Calculated properties

orthorhombic CrMoNb (Imma)
functional: r2SCAN
energy of formation: 0.15 eV/atom

orthorhombic Pb5S8Sn3 (Pmm2)
functional: PBEsol
energy of formation: -0.51 eV/atom

rhombohedral cadmium metastannate (R3c)
functional: r2SCAN
remark: doubtful: it includes the strain energy of another functional's geometry
energy of formation: -1.63 eV/atom

orthorhombic Ga2Ru (Fddd)
functional: mBEEF
remark: doubtful: it includes the strain energy of another functional's geometry
energy of formation: -0.50 eV/atom
lab value: formation enthalpy = -123 kJ/mol, or -0.4249 eV/atom (powder, high-temperature direct synthesis calorimetry)

orthorhombic Ag3Cd2Pd4 (Immm)
functional: r2SCAN
energy of formation: -0.20 eV/atom

orthorhombic Mg5STe4 (Imm2)
functional: PET-MAD-S 1.6 (machine-learned potential)
energy of formation: -1.18 eV/atom

orthorhombic Al2GeLa2 (Cmcm)
functional: PBEsol
energy of formation: -0.64 eV/atom

Mg4In3 (P63/m)
functional: LDA
remark: doubtful: it includes the strain energy of another functional's geometry
energy of formation: -0.09 eV/atom